DFT results

SrCoRuGe2 (I-4m2) by r²SCAN -> a-axis lattice constant 4.153 Å, lattice parameter c 10.67 Å, crystallographic density Dx 7.092 g/cm3, average nearest-neighbor distance 2.565 Å, shortest interatomic contact 2.381 Å
Sr2IrPt3Ge4 (C222) by r²SCAN -> a-axis lattice constant 6.064 Å, b-axis length 6.069 Å, lattice parameter c 10.46 Å
monoclinic ordered GaAs0.8Sb0.2 (#8), lead atom occupying a gallium lattice site (Pb_Ga) (site 2 of 5), substitution level 1/15 by r²SCAN -> a-axis lattice constant 7.160 Å, b-axis length 4.133 Å, average distance from the dopant site to its 4 nearest neighbors 2.746 Å, ΔV_atom/V_atom 3.176 %
hexagonal CrFeAs (#189), tungsten atom occupying a chromium lattice site (W_Cr), substitution level 1/9 by GGA-PBEsol (remark: not the ground state) -> a-axis lattice constant 5.929 Å, lattice parameter c 3.644 Å, average distance from the dopant site to its 15 nearest neighbors 2.778 Å, ΔV_atom/V_atom 0.997 %
monoclinic Cs2CdAsH (#11) by HSE06 -> a-axis lattice constant 7.824 Å, b-axis length 4.529 Å, lattice parameter c 10.60 Å, crystallographic density Dx 4.272 g/cm3, average nearest-neighbor distance 2.578 Å, β (conventional cell) 110.0 deg
rhombohedral Na2SrSnI6 (#146), selenium atom occupying an iodine lattice site (Se_I) (site 1 of 2), substitution level 1/18 by HSE06 -> a-axis lattice constant 8.078 Å, lattice parameter c 21.86 Å, average distance from the dopant site to its 4 nearest neighbors 2.905 Å, ΔV_atom/V_atom -2.105 %
YRu2GeP (I4mm) by r²SCAN -> a-axis lattice constant 4.124 Å, lattice parameter c 9.730 Å
trigonal B3N2As (#156) by r²SCAN -> a-axis lattice constant 2.845 Å, lattice parameter c 14.20 Å
tetragonal Pd12AgSn3 (#123), indium atom occupying a tin lattice site (In_Sn) (site 1 of 2), substitution level 1/6 by r²SCAN -> a-axis lattice constant 4.014 Å, lattice parameter c 15.77 Å, average distance from the dopant site to its 12 nearest neighbors 2.836 Å, ΔV_atom/V_atom -0.083 %
tetragonal CrPt3 (#139) by GGA-PBEsol -> a-axis lattice constant 3.845 Å, lattice parameter c 7.773 Å
La2Zr2O7 (Fd-3m) by r²SCAN -> a-axis lattice constant 10.81 Å; vs lab value: a = 10.819 Å (powder XRD)
tetragonal Ti2SiSb3 (#115), bismuth atom occupying an antimony lattice site (Bi_Sb) (9-fold site), substitution level 1/12 by r²SCAN -> a-axis lattice constant 3.810 Å, lattice parameter c 8.268 Å, average distance from the dopant site to its 9 nearest neighbors 3.120 Å, ΔV_atom/V_atom 0.790 %
V3Ni4Si4 (Immm), Ga substituting for Si (8-fold site), 1 in 12 by GGA-PBEsol -> a-axis lattice constant 3.599 Å, b-axis length 6.259 Å, lattice parameter c 11.81 Å, average distance from the dopant site to its 2 nearest neighbors 2.259 Å, ΔV_atom/V_atom 0.634 %
double perovskite Cs2NaYCl6, sulfur atom occupying a chlorine lattice site (S_Cl), substitution level 1/24 by r²SCAN -> a-axis lattice constant 10.76 Å, average distance from the dopant site to its 2 nearest neighbors 2.724 Å, ΔV_atom/V_atom 0.402 %
Cr2GaC MAX phase (#194), zirconium atom occupying a gallium lattice site (Zr_Ga), substitution level 1/8 by GGA-PBEsol -> a-axis lattice constant 2.834 Å, lattice parameter c 12.57 Å, average distance from the dopant site to its 12 nearest neighbors 2.784 Å, ΔV_atom/V_atom 1.758 %
tetragonal Ca2Ir4ZnSi3 (#115) by r²SCAN -> a-axis lattice constant 4.127 Å, lattice parameter c 9.950 Å